DFT results

Within optB88-vdW, the (100) surface of IrCoGeSi (P21) (13.8 Å film) is found to have a DOS within ~0.2 eV of E_F of 0.666 states/eV per atom.
A neutral zirconium-site vacancy (site 1 of 2) in ordered Hf0.2Zr0.8N (#12) (30-atom supercell, elemental reference states) was studied in PET-MAD-S 1.6 (machine-learned potential), where its formation energy equals 2.42 eV.
Neutral antisite hafnium on the tin sublattice in Hf2SnSiO8 (#119) (supercell size: 48 atoms) was studied in r²SCAN, where its average displacement of first-nearest-neighbor atoms away from the defect site equals 0.003 Å and its maximum host-atom displacement equals 0.055 Å.
ordered Mg0.5Zn0.5O (#123) was studied in GGA-PBEsol, where its V/N equals 9.5 Å3/atom.
Within GGA-PBEsol, the ordered Hf0.5Zr0.5O2 (110) surface (#88) (film thickness 7.1 Å) is found to have an ionization potential (IP) of 5.71 eV.
Within GGA-PBEsol, a sheet of Mo3SeS2Te3 is found to have an E_mix (reference: MoSTe and MoSeTe sheets of the same type) of 6.610 meV/atom.
Within GGA-PBE, HgMg5S4Se2 (#8) is found to have a V/N of 24.9 Å3/atom.
V substituting for Hf in Hf2Au (I4/mmm) (under -0.75% of biaxial strain in the (001) plane, 1 in 18) was studied in AM05, where its DOS within ~0.4 eV of E_F equals 0.564 states/eV per atom.
The (001) surface of rock-salt HfC (Fm-3m) (13.9 Å film) was studied in GGA-PBE, where its WF equals 4.09 eV. In experiments on HfC (Fm-3m), the work function is 3.47 eV (298 K).
Within LDA, 3C-carborundum (#216) is found to have a V/N of 10.2 Å3/atom. As measured, it has a volume of 10.35 Å³/atom (diffraction).
Within GGA-PBE, trimolybdenum silicide (#225) is found to have a DOS within ~0.4 eV of E_F of 0.740 states/eV per atom.
Within vdW-DF-cx, β-quartz silicon(IV) oxide is found to have a theoretical band gap of 5.75 eV. Measurements on SiO2 (amorphous, fused silica) find a band gap of 9.0 eV (298 K).
Within HSE03, a slab model of the (10-10) surface of indium gallium aluminum arsenide InGaAlAs3 (about 7 Å thick, orientation given in the ordered crystal's axes, with phosphorus in place of the outermost arsenic) is found to have a theoretical minimum direct band gap of 1.765 eV.
Within GGA-PBEsol, ordered Sn0.5Si0.5O2 (#65) is found to have a theoretical largest E_g near the Fermi energy of 2.071 eV and a theoretical occupied-unoccupied gap of 2.071 eV.
Within GGA-PBE, Heusler Ni2MnSn (Fm-3m) is found to have a DOS within ~0.4 eV of E_F of 0.645 states/eV per atom, a spin polarization near E_F of -25.95 % and a largest single-site spin moment (m_max) of 3.365 μ_B.
Within PBEsol+D3, neutral copper in an interstitial position in wurtzite magnesium telluride (biaxially strained by -0.75% in the (0001) plane, supercell of 36 atoms, magnesium-rich) (remark: doubtful: it includes the strain energy of another functional's geometry) is found to have a formation energy of 2.69 eV.